{"compound": "cubic Li3Sb", "system": "shear strain of +5.4% between the [001] and [110] directions", "method": "HSE06@PBE", "computed minimum vertical band gap [eV]": 2.669, "expt.": "Li3Sb (Fm-3m): smallest direct gap = 3.1 eV (film, optical)"}
{"compound": "rhombohedral Al4C3", "method": "HSE06", "computed VBM–CBM gap [eV]": 2.2, "expt.": "band gap = 3.0 eV (approximate value)"}
{"compound": "antifluorite Li2S", "space_group": "Fm-3m", "system": "+4.5% shear strain between [110] and [001]", "method": "SCAN", "remark": "without LO-TO splitting", "ω_max(Γ) [cm^-1]": 404, "expt.": "unstrained Li2S (Fm-3m): highest zone-centre phonon = 373 cm⁻¹ (powder, Raman spectroscopy)"}
{"compound": "GaSb", "system": "[001] axis strained uniaxially by -2%", "method": "LAK", "remark": "doubtful: the gap is so narrow that the bands may be crossed or inverted", "computed minimum vertical band gap [eV]": 0.126, "expt.": "unstrained GaSb (zincblende, F-43m): band gap = 0.73 eV (300 K)"}
{"compound": "CdCl2", "space_group": "R-3m, #166", "system": "under biaxial strain of +2.4% in the (0001) plane, other dimensions fixed", "method": "HSE06@PBE", "computed minimum vertical band gap [eV]": 4.748, "expt.": "unstrained CdCl2 (R-3m): band gap = 6.4 eV (single crystal, near-normal-incidence reflectance)"}
{"compound": "TiVGe2", "space_group": "P4/mmm, #123", "method": "LDA", "D(E) averaged from about 0.2 eV below to about 0.2 eV above E_F [states/eV per atom]": 0.803, "mean carrier speed at the Fermi energy [10⁵ m/s]": 2.581}
{"compound": "SiC", "space_group": "P-6m2", "system": "-1.5% biaxial strain in the (0001) plane, other dimensions held", "method": "rev-vdW-DF2", "average distance from each atom to its closest neighbor [Å]": 1.764, "minimum first-shell distance around Si [Å]": 1.764, "maximum distance from Si to its first-shell neighbors [Å]": 1.764}
{"compound": "ordered SrTe0.25S0.75", "space_group": "Pm-3m, #221", "method": "LDA", "n_e − n_o": 0.000}